First-principles data

Q: What does DFT (PBEsol) give for EuHg (Pm-3m)?
A: The lattice parameter along the a axis is 3.797 Å.
In the lab, it shows a = 3.88 Å (diffraction).

Q: What does HSE06 hybrid DFT give for SrGa2S2Se2 (Cccm)?
A: The lattice parameter along the a axis is 6.178 Å, the length of lattice vector b is 10.78 Å and the unit-cell parameter c is 10.81 Å.

Q: What does r2SCAN meta-GGA give for a substitutional Pb impurity at the Si site in Zn2SnSiP4 (I-4) (1 out of 5)?
A: The lattice parameter along the a axis is 5.544 Å, the unit-cell parameter c is 11.02 Å, the ⟨d⟩ from the doped site to its 4 NNs is 2.579 Å and the ΔV/V (per-atom volumes) is 2.287 %.

Task: estimate the DFT (PBEsol) result for Ra2SrPo3 (P-3m1).
Answer: lattice parameter along the a axis 5.023 Å, unit-cell parameter c 12.33 Å, theoretical density 7.193 g/cm^3, mean nearest-neighbour (NN) spacing 3.526 Å and shortest interatomic distance 3.436 Å

Task: estimate the r2SCAN meta-GGA result for YScAg4 (P4/mmm).
Answer: lattice parameter along the a axis 3.617 Å and unit-cell parameter c 9.121 Å

Q: What does r2SCAN meta-GGA give for a substitutional Cd impurity at the Ga site in Y5Ru2Ga (Fmmm) (1 out of 4)?
A: The lattice parameter along the a axis is 10.81 Å, the length of lattice vector b is 10.81 Å, the unit-cell parameter c is 13.48 Å, the ⟨d⟩ from the doped site to its 10 NNs is 3.312 Å and the ΔV/V (per-atom volumes) is 0.703 %.

Q: What does r2SCAN meta-GGA give for CuPtF6 (P-31c)?
A: The lattice parameter along the a axis is 4.872 Å and the unit-cell parameter c is 9.259 Å.

Task: estimate the r2SCAN meta-GGA result for SrLa2P (R3m).
Answer: lattice parameter along the a axis 4.175 Å, unit-cell parameter c 32.03 Å, theoretical density 4.084 g/cm^3, mean nearest-neighbour (NN) spacing 3.225 Å and shortest interatomic distance 2.904 Å

Task: estimate the r2SCAN meta-GGA result for a substitutional Na impurity at the Pb site (site 3 of 3) in Pb5Sn3Te8 (Cmmm) (1 out of 10) (remark: doubtful: the cells may differ in a second way, such as a distortion that only some of them made, so their differences needn't come from the stated change).
Answer: lattice parameter along the a axis 12.90 Å, length of lattice vector b 13.00 Å, unit-cell parameter c 6.446 Å, ⟨d⟩ from the doped site to its 6 NNs 3.222 Å and ΔV/V (per-atom volumes) -0.550 %

Q: What does r2SCAN meta-GGA give for As substituting for Te (next to 5 Pb and 1 Sn) in Pb3Sn2HgTe6 (Pm) (1 in 12) (remark: doubtful: the cells may differ in a second way, such as a distortion that only some of them made, so their differences needn't come from the stated change)?
A: The lattice parameter along the a axis is 7.947 Å and the unit-cell parameter c is 11.04 Å.

Q: What does r²SCAN+D3(BJ) give for Zn substituting for Ta in TaS2 (R-3m) (25% Zn)?
A: The lattice parameter along the a axis is 3.348 Å, the unit-cell parameter c is 35.55 Å, the ⟨d⟩ from the doped site to its 6 NNs is 2.428 Å and the ΔV/V (per-atom volumes) is -1.937 %.

Q: What does DFT (PBEsol) give for a thin (001)-oriented layer of IrBiO4 (~7 Å thick, indexed on the ordered crystal's axes)?
A: The lattice parameter along the a axis is 5.470 Å, the length of lattice vector b is 7.502 Å, the mean nearest-neighbour (NN) spacing is 1.967 Å and the height difference Δz between the highest and lowest atoms is 6.389 Å.

Q: What does DFT (PBEsol) give for a substitutional La impurity at the Y site in YAuSi (P6_3mc) (1 out of 8)?
A: The lattice parameter along the a axis is 4.260 Å, the unit-cell parameter c is 7.758 Å, the ⟨d⟩ from the doped site to its 12 NNs is 3.183 Å and the ΔV/V (per-atom volumes) is 1.729 %.

Q: What does r2SCAN meta-GGA give for a substitutional Pt impurity at the Au site in YAuAl (Pnma) (1 out of 8)?
A: The lattice parameter along the a axis is 7.189 Å, the length of lattice vector b is 4.436 Å, the unit-cell parameter c is 7.751 Å, the ⟨d⟩ from the doped site to its 4 NNs is 2.612 Å and the ΔV/V (per-atom volumes) is -0.681 %.

Q: What does r2SCAN meta-GGA give for a substitutional Y impurity at the Sr site (9-fold site) in Sr2CuFeO3S (P4/nmm) (x_Y = 12.5%)?
A: The lattice parameter along the a axis is 3.917 Å, the unit-cell parameter c is 15.43 Å and the ΔV/V (per-atom volumes) is -0.310 %.

Q: What does r2SCAN meta-GGA give for a substitutional Ge impurity at the Si site in Hf3C2Si (P6_3/mmc) (x_Ge = 25%)?
A: The lattice parameter along the a axis is 3.296 Å, the unit-cell parameter c is 18.58 Å, the ⟨d⟩ from the doped site to its 6 NNs is 2.851 Å and the ΔV/V (per-atom volumes) is 0.397 %.

Q: What does r2SCAN meta-GGA give for a substitutional As impurity at the N site (4-fold site) in Ta4N5 (I4/m) (1 out of 20)?
A: The lattice parameter along the a axis is 7.007 Å, the unit-cell parameter c is 4.269 Å, the ⟨d⟩ from the doped site to its 4 NNs is 2.412 Å and the ΔV/V (per-atom volumes) is 3.835 %.

Q: What does r2SCAN meta-GGA give for a substitutional Hg impurity at the Cu site (site 1 of 2) in famatinite Cu3SbS4 (I-42m) (1 out of 12)?
A: The lattice parameter along the a axis is 5.442 Å, the unit-cell parameter c is 10.79 Å, the ⟨d⟩ from the doped site to its 4 NNs is 2.557 Å and the ΔV/V (per-atom volumes) is 3.167 %.

Q: What does r2SCAN meta-GGA give for Br substituting for Se in Sc2CuSe4 (I41/amd) (1 in 16)?
A: The lattice parameter along the a axis is 7.712 Å, the unit-cell parameter c is 10.93 Å, the ⟨d⟩ from the doped site to its 4 NNs is 2.802 Å and the ΔV/V (per-atom volumes) is 0.861 %.

Task: estimate the r2SCAN meta-GGA result for Hf2B3 (Cmcm).
Answer: lattice parameter along the a axis 3.481 Å, length of lattice vector b 20.10 Å and unit-cell parameter c 3.167 Å

Q: What does HSE06 hybrid DFT give for a substitutional Sb impurity at the Ta site in trirutile-type nickel tantalate (1 out of 8)?
A: The lattice parameter along the a axis is 4.723 Å, the unit-cell parameter c is 9.116 Å, the ⟨d⟩ from the doped site to its 6 NNs is 1.980 Å and the ΔV/V (per-atom volumes) is -0.116 %.

Task: estimate the r2SCAN meta-GGA result for a substitutional Co impurity at the Ru site in RuAl6 (Cmcm) (1 out of 4).
Answer: lattice parameter along the a axis 7.419 Å, length of lattice vector b 6.499 Å, unit-cell parameter c 8.887 Å, ⟨d⟩ from the doped site to its 10 NNs 2.533 Å and ΔV/V (per-atom volumes) -1.384 %

Task: estimate the DFT (PBEsol) result for Zn substituting for Mg in MgCdSSe (P4/mmm) (1 in 8).
Answer: lattice parameter along the a axis 3.872 Å, unit-cell parameter c 5.399 Å and ΔV/V (per-atom volumes) 0.450 %

Q: What does r²SCAN+D3(BJ) give for ZrW2MoS8 (Cm)?
A: The lattice parameter along the a axis is 6.531 Å, the length of lattice vector b is 24.55 Å and the unit-cell parameter c is 3.249 Å.